| Compound | Symmetry | Case | expt. | Method | Remark | Result |
|---|---|---|---|---|---|---|
| rhombohedral Sb | R-3m | -1% biaxial strain in the (0001) plane | unstrained Sb (R-3m): highest zone-centre phonon = 150.8 cm⁻¹ (single crystal, 290 K, femtosecond pump-probe reflectivity) | DFT-PBE | without LO-TO splitting | top zone-centre optical mode 148 cm^-1 |
| tetragonal rutile SnO$_2$ | - | +1% biaxial strain parallel to (001) | SnO2 (P42/mnm): band gap = 3.7 eV (n-type) | SCAN | - | calculated E$_g$^dir 1.167 eV |
| PdAgNaH$_4$ | I$\bar{4}$m2, No. 119 | - | - | DFT-PBE | - | unit-cell parameter a 5.157 angstrom; c 6.164 angstrom; crystal density 4.889 g/cm3; mean nearest-neighbour distance 1.870 angstrom |
| Ba$_2$Cs | P6$_3$/mmc, No. 194 | - | - | PW91 | - | average volume per atom 66.0 A^3/atom |